Calculated properties

Task: estimate the DFT-HSE06 result for trigonal Mg2PbN2 [P-3m1] (fixed CaMg2N2 cell) (remark: doubtful: the step to a band edge, which was taken from another method's bands, may not hold here).
Answer: calculated Eg (direct) 0.817 eV

Q: What does HSE06@PBE give for Mg2HfGeO6 [R3]?
A: The calculated Eg (direct) is 5.478 eV.

Q: What does DFT-HSE06 give for a sheet of ordered In0.5Ga0.5Se?
A: The calculated Eg (direct) is 2.675 eV.

Task: estimate the DFT-PBEsol result for rhombohedral LuLaO3 [R-3c].
Answer: calculated Eg (direct) 3.822 eV
When LuLaO3 (perovskite, Pnma) is measured, the optical gap is 5.6 eV.

Q: What does DFT (LDA) give for trigonal TiBaCO [P3m1]?
A: The calculated Eg (direct) is 1.202 eV.

Q: What does PBEsol0 give for monoclinic ordered SnS1.25Se0.75 [Cm] (ordered, space group Cm, 46% unlike pairs)?
A: The calculated Eg (direct) is 2.219 eV.
When SnS1.25Se0.75 (alloy, P-3m1) is measured, the optical gap is 1.71 eV (300 K, piezoreflectance).

Q: What does HSE06@PBE give for In5Ga3O12 [P1]?
A: The calculated Eg (direct) is 2.659 eV.

Task: estimate the PBE0@PBE result for orthorhombic InPO4 [Pnma] ([010] axis strained uniaxially by -1.2%).
Answer: calculated Eg (direct) 5.877 eV

Q: What does GFN1-xTB (tight binding) give for moissanite-6H (SiC) ([11-20] axis strained uniaxially by -0.5%)?
A: The calculated Eg (direct) is 2.947 eV.
In experiments on unstrained SiC (cubic, F-43m), the smallest direct gap is 6.0 eV (300 K).

Task: estimate the DFT-r2SCAN result for Sn3SiO8 [P2/m] (at 10 GPa).
Answer: calculated Eg (direct) 2.719 eV

Task: estimate the DFT (LDA) result for ZnSnO2 [Imma].
Answer: calculated Eg (direct) 1.547 eV

Task: estimate the HSE06@PBE result for monoclinic ZrGeSi2O8 [C2] (-4.5% biaxial strain parallel to (100), zero out-of-plane strain).
Answer: calculated Eg (direct) 6.348 eV

Task: estimate the DFT-r2SCAN result for Ba2SrTi3O9 [P3m1].
Answer: calculated Eg (direct) 2.972 eV

Task: estimate the WC result for trigonal AgRbI2 [P-3m1] (at p = 2 GPa).
Answer: calculated Eg (direct) 2.518 eV

Task: estimate the DFT-HSE06 result for cubic perovskite TiBaO3.
Answer: calculated Eg (direct) 3.232 eV
Experimentally, it has a band gap of 3.41 eV (thermal gap from high-temperature equilibrium conductivity (above 600 C), conductivity minimum vs PO2).

Task: estimate the optB88-vdW result for trigonal ordered Ge0.5Si0.5O2 [P-3m1].
Answer: calculated Eg (direct) 3.045 eV

Q: What does RPBE give for wurtzite CuCl [P63mc] (-3% uniaxial strain along [11-20])?
A: The calculated Eg (direct) is 0.710 eV.
Experiment gives unstrained CuCl (F-43m) a band gap of 3.4 eV (direct).

Q: What does HSE06@PBE give for Al2Ga6Te3Se3S2 [Pm] (at 6 GPa)?
A: The calculated Eg (direct) is 1.167 eV.

Q: What does GW (G₀W₀@PBE) give for tetragonal ordered Mg0.5Zn0.5O [P4/mmm] (-2.25% (100) biaxial strain)?
A: The calculated Eg (direct) is 4.342 eV.
In experiments on Mg0.5Zn0.5O (alloy, P63mc), the band gap is 4.5 eV (film).

Task: estimate the DFT (LDA) result for trigonal ordered WS0.5Se1.5 [P-3m1] (ordered, space group P-3m1, 5% unlike pairs).
Answer: calculated Eg (direct) 1.478 eV

Q: What does DFT-r2SCAN give for orthorhombic MgBaSe2O7 [Ama2]?
A: The calculated Eg (direct) is 1.016 eV.

Task: estimate the DFT-HSE06 result for cubic NaAsF6 [Fm-3m].
Answer: calculated Eg (direct) 7.847 eV

Q: What does HSE06@PBE give for rhombohedral Nb2LiNaO6 [R3] (-3.6% (0001) biaxial strain)?
A: The calculated Eg (direct) is 5.246 eV.

Q: What does DFT (LDA) give for B4 MgO (sheared by +1.8% between the [1-100] and [0001] axes)?
A: The calculated Eg (direct) is 3.295 eV.
Experiment gives unstrained MgO (Fm-3m) a band gap of 7.8 eV (direct).